Simulation summary

Q: What does PBEsol give for K<sub>2</sub>SbNbO<sub>6</sub> (space group P4/mmm) (at 20 gigapascals)?
A: The volume is 12 Å³ per atom.

Q: What does optB88-vdW give for tin titanium tantalum oxide (Sn<sub>2</sub>TiTaO<sub>6</sub>) (space group Pmm2) (+2% (001) biaxial strain, out-of-plane dimension fixed)?
A: The density of states within about 0.2 eV of the Fermi level is 0.406 states/eV per atom, the energy relative to the unstrained cell is 10.88 meV/atom and the mean in-plane stress, positive in tension is 6.137 GPa.

Q: What does PBE give for GaAlN2 (space group R3m)?
A: The lowest optical phonon at the zone centre (negative if imaginary) is 177.6 cm⁻¹, the mean electronic relative permittivity is 5.223, the long-wavelength refractive index (mean over directions) is 2.285 and the birefringence (extraordinary less ordinary index) is -0.002.
In experiments on Al0.5Ga0.5N (alloy, P63mc), the electronic permittivity is 4.4 (film, in the basal plane, infrared ellipsometry).

Q: What does r2SCAN give for manganese indium carbide (Mn<sub>3</sub>InC) (space group Pm-3m) (in the unit cell of Ti<sub>3</sub>InC)?
A: The calculated band gap is 0.0 eV.

Q: What does r2SCAN give for WMoAl10 (space group P312) (-2% biaxial strain in the (10-10) plane)?
A: The density of states within about 0.4 eV of the Fermi level is 0.179 states/eV per atom.

Task: estimate the SevenNet-l3i5 (machine-learned potential) result for Pb2SnRuO6 (space group P4/mmm) (remark: without LO-TO splitting).
Answer: highest zone-center phonon 711 cm⁻¹

Task: estimate the PBEsol result for magnesium cadmium zinc oxide (MgCdZnO<sub>3</sub>) (space group P3m1).
Answer: lattice constant a 3.099 Å, lattice constant c 7.704 Å, density 6.481 g/cm³ and mean distance to the nearest neighbour 2.166 Å

Task: estimate the HSE06 result for cesium chromium sulfide (Cs<sub>4</sub>Cr<sub>2</sub>S<sub>5</sub>) (space group Cm).
Answer: calculated band gap 1.9 eV

Task: estimate the PET-MAD-S 1.6 (machine-learned potential) result for GeSi3O8 (space group Fmm2) (at 3 GPa).
Answer: volume 18 Å³ per atom

Q: What does CHGNet 0.3.0 (machine-learned potential) give for BaSb<sub>2</sub>O<sub>6</sub> (space group P-31m) (+2.4% (0001) biaxial strain, out-of-plane dimension fixed)?
A: The energy relative to the unstrained cell is 12.32 meV/atom and the mean in-plane stress, positive in tension is 4.966 GPa.

Q: What does PBEsol give for indium niobium oxide (InNbO<sub>4</sub>) (space group P-4m2)?
A: The volume is 11 Å³ per atom.
Measurements on InNbO4 (P2/c) find a volume of 11.96 Å³/atom (diffraction).

Q: What does PBE give for tungsten ruthenium iridium oxide (WRuIr<sub>2</sub>O<sub>8</sub>) (space group Cmmm)?
A: The density of states within about 0.4 eV of the Fermi level is 0.399 states/eV per atom, the shear modulus (Hill average) is 89.71 GPa, the Young's modulus (Hill average) is 241.4 GPa, the Poisson's ratio (Hill average) is 0.345, the longitudinal speed of sound in a polycrystal is 6.189 km/s and the transverse speed of sound in a polycrystal is 3.009 km/s.

Task: estimate the HSE06@PBE result for CdZn3S4 (space group P3m1) (-1.2% uniaxial strain along [1-100]).
Answer: calculated smallest direct gap 2.649 eV
In experiments on Cd0.25Zn0.75S (alloy, P63mc), the band gap is 3.2 eV (film, optical absorption).

Task: estimate the PBE+SOC result for δ-WC.
Answer: volume 11 Å³ per atom
In experiments on it, the volume is 10.38 Å³/atom (diffraction).

Q: What does PET-OMat-S (machine-learned potential) give for h-ScN (space group P6<sub>3</sub>/mmc)?
A: The shear modulus (Hill average) is 75.04 GPa, the Young's modulus (Hill average) is 193.6 GPa and the Poisson's ratio (Hill average) is 0.290.

Q: What does r2SCAN give for lead titanium tin oxide (Pb<sub>2</sub>TiSnO<sub>6</sub>) (space group Fm-3m)?
A: The electron effective mass is 0.31 electron masses.